Task: estimate the DFT (PBE) result for MgMnGe [#129] (under uniaxial strain of -2.25% in the [001] direction).
Answer: cell volume per atom 16 A^3/atom
Experimentally, unstrained MgMnGe (P4/nmm) has a volume of 17.21 Å³/atom (diffraction).

Q: What does DFT (r2SCAN) give for BaHfH6 [#166]?
A: The cell volume per atom is 9 A^3/atom.

Q: What does DFT (PBEsol) give for B20 MnSi [#198] (biaxially strained by -2.25% in the (001) plane)?
A: The cell volume per atom is 11 A^3/atom.
Measurements on unstrained MnSi (P213) find a volume of 11.82 Å³/atom (diffraction).

Q: What does PET-OMat-S (machine-learned potential) give for CeLaH4 [#166]?
A: The cell volume per atom is 14 A^3/atom.